DFT results

At the MACE-MPA-0+D3(BJ) (machine-learned potential) level, MgCd2HgTe4 (Cm) shows a G_Hill of 11.49 GPa, a Young's modulus (Voigt–Reuss–Hill average) of 31.36 GPa, a Hill-averaged Poisson ratio of 0.365, a longitudinal wave speed cL in a polycrystal of 3.069 km s⁻¹, a shear sound speed (polycrystalline) of 1.415 km s⁻¹ and a Debye temperature ΘD from the average sound velocity of 145.5 K.

At the PBE level, neodymium oxide chloride (Cmme) (+1% uniaxial strain along [100]) shows a magnetic moment per atom of 0.00 Bohr magnetons per atom.

According to PBE, Ni6GeSi (P4/mmm) (-1% uniaxial strain along [001]) has an average volume per atom of 11.1 Å³/atom.

According to PBE, CuNiF4 (Cmmm) (+1.5% uniaxial strain along [100]) (remark: doubtful) has an average volume per atom of 11.8 Å³/atom.

According to r2SCAN+D3(BJ), CdIn2SnO6 (P-3m1) has a theoretical energy band gap of 0.00 eV.

At the SCAN level, CrWN2 (P-3m1) (remark: doubtful) shows a density of electronic states g(E) within roughly 0.2 eV on either side of the Fermi level of 0.640 states/eV per atom and an avg. Fermi velocity vF of 4.573 10⁵ m/s.

According to LDA, TiZrO4 (P-4m2) has a theoretical minimum direct band gap of 2.375 eV. Experiment gives TiZrO4 (alloy, Pbcn) a band gap of 3.65 eV (diffuse reflectance at room temperature).

At the SevenNet-l3i5 (machine-learned potential) level, InAl2As3 (P3m1) (+2.4% uniaxial strain along [0001]) shows a total energy per atom referenced to zero strain of 3.998 meV/atom and a stress along the uniaxial loading direction (positive for tension) of 2.080 GPa.

At the optB88-vdW level, NbW (Cmmm) (+0.75% uniaxial strain along [010]) shows an average volume per atom of 17.0 Å³/atom.

According to LDA, plumbous bromide (Cmce) (+2% biaxial strain in the (001) plane) has an average volume per atom of 33.6 Å³/atom. Experimentally, unstrained PbBr2 (Pnma) has a volume of 30.32 Å³/atom (diffraction).

At the PET-OMAD-S (machine-learned potential) level, In4Ga2P3Sb3 (P3m1) shows a bulk elastic modulus of 53 GPa.

According to PBEsol, elemental silicon has an average volume per atom of 20.1 Å³/atom. In the lab, it shows a volume of 20.02 Å³/atom (298 K, diffraction).

According to PET-OMat-S (machine-learned potential), PdNi9Al2 (P4/mmm) (-3% biaxial strain in the (001) plane) has an average volume per atom of 11.2 Å³/atom.

At the GFN1-xTB (tight binding) level, SnSi3C2Ge2 (P3m1) shows an average volume per atom of 15.9 Å³/atom.

According to SevenNet-0 (machine-learned potential), Ni6BSi2 (P-62m) (-0.5% biaxial strain in the (0001) plane) has a total energy per atom referenced to zero strain of 0.197 meV/atom and a mean biaxial stress (tension positive) of -0.592 GPa.

At the SevenNet-0 (machine-learned potential) level, iron thiochromite (Fd-3m) (+2.4% uniaxial strain along [110]) shows a total energy per atom referenced to zero strain of 1.545 meV/atom and a stress along the uniaxial loading direction (positive for tension) of 1.265 GPa.

According to PET-OMAD-S (machine-learned potential), a 2D form of In4Se3S (+4% biaxial strain in its plane) has a total energy per atom referenced to zero strain of 21.39 meV/atom and an average in-plane stress (tensile positive) of 2.312 N/m.

According to r2SCAN, ZrVS4 (P-6m2) (+1% biaxial strain in the (0001) plane) has a theoretical energy band gap of 0.00 eV.

At the PBE level, YMn2O4 (C2/c) (remark: not the ground state) shows an average volume per atom of 13.2 Å³/atom.

At the r2SCAN level, B2 CoFe (Pm-3m) (+1% uniaxial strain along [111]) shows a density of electronic states g(E) within roughly 0.2 eV on either side of the Fermi level of 0.374 states/eV per atom, an avg. Fermi velocity vF of 6.192 10⁵ m/s, a spin polarization near EF of -32.40 % and a largest local spin magnetic moment μ_spin of 2.998 μB. When unstrained CoFe (Pm-3m) is measured, the ordered moment is 2.9 μB (for Fe).

According to r2SCAN, LiMnS2 (C2/m) (remark: not the ground state) has a density of electronic states g(E) within roughly 0.4 eV on either side of the Fermi level of 0.279 states/eV per atom and a largest local spin magnetic moment μ_spin of 3.760 μB.

At the PBE level, MgSn2ZnO4 (Pmmm) shows a density of electronic states g(E) within roughly 0.2 eV on either side of the Fermi level of 0.273 states/eV per atom.

At the PET-MAD-S 1.6 (machine-learned potential) level, anhydrous magnesium sulfate (Cmcm) (-1.5% uniaxial strain along [010]) shows an average volume per atom of 10.9 Å³/atom. As measured, unstrained MgSO4 (Cmcm) has a volume of 10.96 Å³/atom (4 K, diffraction).

At the GFN1-xTB (tight binding) level, GeSi5N8 (Pm) (-3% biaxial strain in the (001) plane) shows a theoretical minimum direct band gap of 4.153 eV.

At the PBEsol level, BaZrPt4 (F-43m) (remark: doubtful) shows a density of electronic states g(E) within roughly 0.2 eV on either side of the Fermi level of 0.425 states/eV per atom.

According to LDA, lithium bismuthate (R-3c) (remark: doubtful: it includes the strain energy of another functional's geometry) has a formation energy per atom of -1.48 eV atom⁻¹.

According to PBEsol, magnesium titanium trioxide (I4/mcm) has a theoretical energy band gap of 2.14 eV. Experiment gives MgTiO3 (R-3) a band gap of 3.7 eV (298 K).

At the PBEsol level, CdZnS2 (R3m) shows a bulk elastic modulus of 68 GPa.

At the RPBE level, Cs3LuBr6 (Fm-3m) (at 1.5 GPa) shows a theoretical minimum direct band gap of 4.652 eV.

At the PET-OMat-S (machine-learned potential) level, PtPdMn4 (R-3m) (remark: not the ground state) shows an average volume per atom of 14.9 Å³/atom.

At the PBE level, Sn2PbSi (P3m1) shows a bulk elastic modulus of 38 GPa.

At the PBEsol level, a 2D form of copper aluminium ditelluride (+6% uniaxial strain in its plane, at right angles to a shortest lattice vector, other dimensions held) shows an electron affinity χ of 4.03 eV.